First-principles data

1. MgSnSb2 [I-42d]: GGA-PBEsol formation energy -0.10 eV atom⁻¹
2. SrPdPb₃ [No. 107]: GGA-PBEsol (remark: without LO-TO splitting) highest-frequency Γ mode without LO–TO splitting 164 cm^-1
3. CaIr₂Sn₇ [No. 139]: r2SCAN+rVV10+SOC density of electronic states g(E) within roughly 0.2 eV on either side of the Fermi level 0.352 states/eV per atom
4. half-Heusler TiNiGe [F-43m]: HSE formation energy -0.77 eV atom⁻¹
5. Cs₄HClBr₂ [No. 10]: vdW-DF-C09 Debye temperature (elastic) 125.7 K
6. ordered Mg₀.₅Zn₀.₅Pt₃ [No. 225], -2.4% biaxial strain in the (111) plane, other dimensions held: r²SCAN calculated band gap Eg 0.00 eV
7. Mo₃Mn₅ [No. 123]: PET-OMat-S (machine-learned potential) elastic stiffness c44 60.11 GPa, Hill-averaged Poisson ratio 0.342, longitudinal sound velocity vl (polycrystalline) 5.236 km/s, polycrystalline shear wave velocity 2.565 km/s, Debye temperature (elastic) 364.3 K
8. Mn2Ga5 [P4/mbm], -1.5% biaxial strain in the (001) plane: r²SCAN net spin moment 0.72 μB per atom [lab value: unstrained Mn2Ga5 (P4/mbm): saturation moment per atom 0.3871 μB (magnetisation measurement)]
9. MnRhCoGe [F-43m], -1% uniaxial strain along [111]: GGA-PBEsol density of electronic states g(E) within roughly 0.2 eV on either side of the Fermi level 0.278 states/eV per atom, mean magnitude of the group velocity on the Fermi surface 5.858 10⁵ m/s, DOS spin polarization near EF 85.54 %, maximum spin magnetic moment on a single atom 3.319 Bohr magnetons, magnetocrystalline anisotropy K per atom (K > 0 for an easy axis) -0.009 meV/atom, uniaxial magnetocrystalline anisotropy constant Ku (positive for easy axis) -0.119 MJ/m³
10. barium tin oxide [No. 148]: GGA-PBEsol elastic stiffness c33 123.1 GPa, elastic stiffness c44 34.97 GPa, Hill-averaged Poisson ratio 0.335, longitudinal sound velocity vl (polycrystalline) 4.888 km/s, polycrystalline shear wave velocity 2.434 km/s, Debye temperature (elastic) 322.6 K [lab value: BaSnO3 (Pm-3m): Poisson's ratio 0.22 (ceramic, 298 K, 95% dense, derived from measured E and G), transverse speed of sound 3.814 km/s (polycrystal, 95% dense, ultrasonic pulse-echo), Debye temperature 522 K (polycrystal, 95% dense, from elastic constants, ultrasonic pulse-echo sound speeds); BaSnO3 (cubic, Pm-3m): longitudinal speed of sound 6373 m/s (ceramic, about 95% dense, ultrasonic pulse-echo)]
11. RhLi₇ [No. 225]: HSE density of electronic states g(E) within roughly 0.2 eV on either side of the Fermi level 0.294 states/eV per atom
12. Co2NiCu2 [C2/m]: GGA-PBEsol atomic volume 10.8 Å³/atom
13. ordered Si₀.₅Sn₀.₅ [No. 186]: HSE calculated band gap Eg 0.73 eV
14. Mg₄Zn₃CdSe₈ [No. 5], +1.5% uniaxial strain along [001]: r2SCAN0 calculated Eg^dir 3.816 eV
15. MnFe₅Ga₄ [No. 123]: HISS (remark: doubtful: it relaxed to a cell whose proportions differ from the given one's by over 8%) atomic volume 14.3 Å³/atom
16. Be₄CdSe₂Te₃ [No. 160]: PET-OMat-S (machine-learned potential) formation energy -0.48 eV atom⁻¹
17. Li₃In [No. 139]: HSE polycrystalline shear wave velocity 2.199 km/s, Debye temperature (elastic) 275.9 K
18. NbCo₂Ge [No. 225]: GGA-PBEsol atomic volume 12.7 Å³/atom
19. TaMoSi₂C₄ [No. 156], P3m1 order with 30% unlike pairs: OFR2 (remark: doubtful: it includes the strain energy of another functional's geometry) formation energy 0.11 eV atom⁻¹
20. carbon disulphide [No. 136], at 4.5 GPa: HSE06+D3 lowest optical phonon frequency at Γ (imaginary shown as negative) 82.72 cm^-1
21. V6Cu3Ag [Amm2], +2% biaxial strain in the (100) plane, other dimensions held: SevenNet-0 (machine-learned potential) (remark: doubtful: it relaxed to a cell whose proportions differ from the given one's by over 8%) strain-induced change in total energy 11.75 meV/atom, direction-averaged in-plane stress σip (positive for tension) 6.287 GPa
22. TaSn₂PtS₈ [No. 10], -1% biaxial strain in the (001) plane: rev-vdW-DF2 (remark: doubtful: the average over energy may be far from the value at the Fermi level itself, and can even change the other way) density of electronic states g(E) within roughly 0.4 eV on either side of the Fermi level 0.249 states/eV per atom
23. ScInPbCl₆ [No. 149], +1.5% uniaxial strain along [0001]: Hartree-Fock (remark: doubtful: the step to a band edge, which was taken from another method's bands, may not hold here) calculated band gap Eg 10.17 eV
24. TiNbSb [Pnma]: vdW-DF3-opt1 density of electronic states g(E) within roughly 0.4 eV on either side of the Fermi level 0.635 states/eV per atom